Ba2BiSb3O8 (Cm, monoclinic)
functional: HSE06+D3(BJ)
computed energy gap: 4.08 eV

MnFe6Ge (P-6m2), +2.4% uniaxial strain along [11-20]
functional: r2SCAN
computed energy gap: 0.00 eV

Si2H2Cl4 (P21/c, monoclinic)
functional: PBEsol+D3
computed energy gap: 4.24 eV

SiSe2 (Ibam, orthorhombic), at 6 GPa
functional: TASK
computed energy gap: 2.34 eV
expt.: SiSe2 (phase not stated) at ambient pressure: band gap 2.4 eV

As2SnTeSe4 (P1, triclinic)
functional: GW (G₀W₀@HSE06)
computed energy gap: 1.64 eV

C5H10N2O5 (C2/c)
functional: HSE06+D3(BJ)
computed energy gap: 6.39 eV

Mn3Se4 (Fd-3m, cubic), on the lattice of Ni3Se4
functional: HSE06
computed energy gap: 0.00 eV

PbTi2SiO6 (Fm-3m, cubic), at 8 GPa
functional: DD-r2SCANH
computed energy gap: 2.55 eV

C4H8N2O2Se (P-1), -3% uniaxial strain along [010]
functional: HSE06+D3
computed energy gap: 3.32 eV

Mn5Pb2Al (I4/mmm, tetragonal)
functional: HSE03
remark: doubtful: it relaxed to a cell whose proportions differ from the given one's by over 8%
computed energy gap: 0.00 eV

rhombohedral LaFeO3, +1% uniaxial strain along [11-20]
functional: PBEsol
remark: doubtful: the cells may differ in a second way, such as a distortion that only some of them made, so their differences needn't come from the stated change
computed energy gap: 0.00 eV

MnAl12 (Im-3, cubic), at 10 GPa
functional: OFR2
computed energy gap: 0.00 eV

wurtzite MgS (P63mc, hexagonal)
functional: SCAN
computed energy gap: 4.13 eV

WMoSe4 (Pm, monoclinic)
functional: Hartree-Fock
computed energy gap: 6.16 eV
expt.: Mo0.5W0.5Se2 (monolayer, P63/mmc): optical gap 1.57 eV (monolayer, 300 K, photoluminescence)

Hg2Be3Se3Te2 (Cm, monoclinic), +2% uniaxial strain along [010]
functional: evGW0@r2SCAN
computed energy gap: 1.65 eV

MgSiAsP (Cc, monoclinic), P1 order with 67% unlike pairs
functional: ωB97X
computed energy gap: 6.30 eV

Sr2SH2 (I4/mmm, tetragonal)
functional: HSE06
computed energy gap: 3.59 eV

Ir2Cu3Al3 (P3m1, trigonal), +1% biaxial strain in the (0001) plane
functional: revTPSS
computed energy gap: 0.00 eV

NbSTe (F-43m, cubic), on the lattice of PtSTe
functional: HSE06
computed energy gap: 0.00 eV

C5H5Cl3Ti (P21/m, monoclinic), at 1.5 GPa
functional: HSE06+D3
computed energy gap: 3.82 eV

C28H24N2O4Se4 (P-1, triclinic)
functional: HSE06+D3
computed energy gap: 1.84 eV

Au4Ga3Bi3 (P3m1, trigonal)
functional: HISS
computed energy gap: 0.00 eV

RuCo4Al5 (P4/mmm, tetragonal)
functional: LDA
computed energy gap: 0.00 eV

ScHf2VC4 (P2/m, monoclinic)
functional: PBEsol
computed energy gap: 0.00 eV